DFT results

Formula  Space group  System  Method  Electron affinity (EA) [eV]  experiment
NbSnS3Se  Cm  sheet, 1 layer  rVV10  5.63  -
orthorhombic tridymite (silica)  C222_1  (110) surface plane, 13.1-Å-thick slab  HSE06@PBE  4.11  SiO2 (amorphous): electron affinity 0.9 eV (298 K)
(100) antiferrodistortive strontium titanate surface  -  5.6-Å-thick slab  DFT (r2SCAN)  2.24  SrTiO3 (Pm-3m): electron affinity 3.9 eV
K4ZnP2  R-3m  (11-20) surface, 5.7 Å film  hybrid DFT (HSE06)  1.36  -
Hf2ZrS6  C2/m  free-standing 2D crystal, 2-layer-thick film  DFT-PBE  5.33  -
wurtzite ZnO  P63mc  (10-10) surface, 8.4 Å film  DFT-PBE  4.41  electron affinity 4.6 eV ((10-10) face)
HfSiO4 (hafnium silicate)  F-43m  (110) surface plane, 8.8-Å-thick slab  DFT (LDA)  5.51  -
CsRbI2  -  (11-20) thin film, ~11 Å thick ({110} of the parent cubic lattice), outermost Rb replaced by Tl  DFT (LDA)  2.23  -
Pb2SO  -  sheet  HSE06@PBE  2.77  -
InAlN2  P3m1  (11-20) surface, 8.3 Å film  DFT-PBE  4.24  -
(100) Ga5P3As2 surface  I-4m2  4.0-Å-thick slab  DFT (r2SCAN)  3.49  -
Y2Sc2InN5  I4/mmm  (110) surface, 4.8 Å film  DFT-PBE  2.29  -